* GaAlO3 in R3c: r2SCAN meta-GGA theoretical band gap 4.8 eV; vs measured: GaAlO3 (alloy, R-3c): band gap 6.45 eV (film, XPS energy-loss onset)
* Pb2CdF6 in P-3m1: HSE06 hybrid DFT theoretical band gap 5.0 eV
* Y2Co15Cu2 in C2: r2SCAN meta-GGA theoretical band gap 0.0 eV
* Ba2InPaO6 in Fm-3m: DD-r2SCANH with spin-orbit coupling theoretical band gap 5.9 eV
* LaAuAs2 in Fmm2: HSE06 hybrid DFT theoretical band gap 0.0 eV
* OH2I2Cl in C2/m, spin-unpolarized: r2SCAN+D4 theoretical band gap 0.8 eV
* RbLiSi2O5 in Pca21: DD-r2SCANH with spin-orbit coupling theoretical band gap 9.1 eV
* BiCu2TeBr3 in P3m1: HSEsol theoretical band gap 0.9 eV
* Na2LuBiS4 in R-3m: HSE06 with spin-orbit coupling theoretical band gap 1.7 eV
* BeNbBr6 in P1: HSE06 hybrid DFT theoretical band gap 1.0 eV
* Rb2MoO4 in P-421c: r2SCAN meta-GGA theoretical band gap 5.1 eV
* orthorhombic InS: DD-RSH-CAM with spin-orbit coupling theoretical band gap 1.9 eV; vs measured: band gap 1.9 eV (single crystal, 300 K, optical measurements)